Simulation summary

Crystal & Symmetry & Case & Theory & V/N [Å3/atom] & experimental value \\
\hline
BaMg$_2$Pb$_2$ & I4/mmm & - & r²SCAN & 31.1 & BaMg2Pb2 (P4/nmm): volume 30.27 Å³/atom (diffraction) \\
RbNi3Sn5 & P6/mmm & - & GGA-PBE & 25.9 & - \\
La$_2$RuI$_2$ & R$\bar{3}$m & - & optB86b-vdW & 34.2 & - \\
Li2TiCl6 & C2/m & - & vdW-DF-cx & 21.5 & - \\
cubic tin tungstate & - & - & PBE0 & 18.0 & SnWO4 (Pnna): volume 13.65 Å³/atom (diffraction) \\
CdSiO$_3$ (cadmium metasilicate) & R$\bar{3}$ & - & r²SCAN & 10.3 & CdSiO3 (P21/c): volume 12.62 Å³/atom (293 K, diffraction) \\
Rb$_2$Cu$_9$S$_6$ & P2 & - & r²SCAN & 19.4 & - \\
SrAlH$_5$ & Ama2 & - & r2SCAN+rVV10 & 10.3 & SrAlH5 (Pbcm): volume 10.49 Å³/atom (diffraction) \\
VIrGe & Pnma & NM calculation & r²SCAN & 14.4 & - \\
KCu$_4$Te$_3$ & P4/mmm & - & r2SCAN+rVV10 & 22.6 & - \\
LaPd$_3$H & Pm$\bar{3}$m & - & r2SCAN+rVV10 & 15.2 & - \\
ZrCuSiAs & P4/nmm & - & r²SCAN & 16.1 & - \\
Ba$_2$PdO$_3$ & Immm & - & r²SCAN & 17.5 & volume 17.39 Å³/atom (diffraction) \\
RbNi$_2$P$_2$ & I4/mmm & - & GGA-PBE & 20.1 & - \\
LiZn$_2$GaO$_4$ & I$\bar{4}$2m & - & r²SCAN & 11.3 & - \\
Y$_2$GaH$_2$ & P$\bar{3}$m1 & - & r²SCAN & 17.2 & - \\
Lu$_2$CBr$_2$ & R$\bar{3}$m & - & r2SCAN+rVV10 & 21.9 & - \\
PbLaOSe$_2$ & P4/nmm & - & r2SCAN+rVV10 & 24.9 & - \\
TlCuGa$_2$O$_4$ & C2 & - & HSE06+D3 & 14.1 & - \\
Pr$_5$Pt$_3$ & P6$_3$/mcm & - & r²SCAN & 27.0 & - \\
PrCo₂In & No. 51 & - & r²SCAN & 19.7 & - \\
Hf$_9$Pb$_2$C$_8$ & R$\bar{3}$m & - & r2SCAN+rVV10 & 14.7 & - \\
CsPd$_2$P$_2$ & I4/mmm & - & GGA-PBE & 24.9 & - \\
PrRu₂P₂ & No. 139 & - & LDA & 15.9 & - \\